Computed values

BeOsSn in I4mm, #107 was studied in PET-OMat-S (machine-learned potential) (remark: without LO-TO splitting), where its highest optical phonon frequency at Γ equals 437 cm-1.
Within r2SCAN, Na2AsF5 in I4mm, #107 is found to have an electron band mass of 1.03 mₑ.
Within PBEsol, HgIn4As4Te in R3m, #160 is found to have a ΔH_f of -0.17 eV atom⁻¹.
PtCoSi in F-43m, #216 was studied in HSE06, where its theoretical E_g equals 0.00 eV.
Within HSE06, Ag2AuTlTiSe4 in P-42m, #111 is found to have a density of 6.249 g/cm^3, a ⟨d_NN⟩ of 2.580 Å, a unit-cell edge length a of 6.491 Å, a lattice parameter c of 6.185 Å and an average Se-site bond length (4 nearest neighbors) of 2.608 Å.
Within LDA+SOC, Hf4RhPd in P4/mmm, #123 is found to have an average DOS within approximately ±0.2 eV of the Fermi level of 0.745 states/eV per atom.
Within PBEsol, zinc-blende GaN in F-43m (-3% biaxial strain in the (110) plane, other dimensions held) is found to have a theoretical direct band gap of 2.024 eV. As measured, unstrained GaN (zincblende, F-43m) has a band gap of 3.3 eV (0 K, direct).
Within PBEsol, layered LiCoO2 is found to have a volume per atom of 7.9 Å³ per atom. As measured, it has a volume of 8.04 Å³/atom (298 K, diffraction).
Within PBE0+SOC, InAl4SbAs4 in Imm2, #44 is found to have a volume per atom of 25.1 Å³ per atom.
WPt5 in P-62m (at 3 GPa) was studied in r2SCAN, where its average DOS within approximately ±0.2 eV of the Fermi level equals 1.023 states/eV per atom.
Within PET-OMat-S (machine-learned potential), La3Y3Mg2InAl3 in Imm2, #44 is found to have a ΔH_f of -0.33 eV atom⁻¹.
stannite Cu2ZnGeS4 was studied in PET-MAD-S 1.6 (machine-learned potential), where its lowest q = 0 optical phonon frequency ν_opt (minus sign if imaginary) equals 78.79 cm-1.
Within PBEsol, Al5As4Sb in I-4m2, #119 (+0.5% uniaxial strain along [001]) is found to have a lowest q = 0 optical phonon frequency ν_opt (minus sign if imaginary) of 56.92 cm-1, a directionally averaged lattice thermal conductivity κ_L at 300 K of 32.57 W m⁻¹ K⁻¹, a basal-plane (⊥ c) lattice thermal conductivity at T = 300 K of 38.37 W m⁻¹ K⁻¹ and a direction-averaged lattice contribution to the thermal conductivity at 300 K with every element isotopically pure of 32.79 W m⁻¹ K⁻¹.
Within GAM, CsRbCdZnF6 in F-43m, #216 (remark: doubtful) is found to have a reciprocal of the direction-averaged inverse hole effective mass of 1.246 mₑ.
MgCd2SbClI2 in Pm, #6 was studied in MACE-MPA-0 (machine-learned potential), where its volume per atom equals 39.2 Å³ per atom.
MgZn3S4 in P-43m, #215 was studied in PBEsol (remark: without LO-TO splitting), where its highest optical phonon frequency at Γ equals 364 cm-1.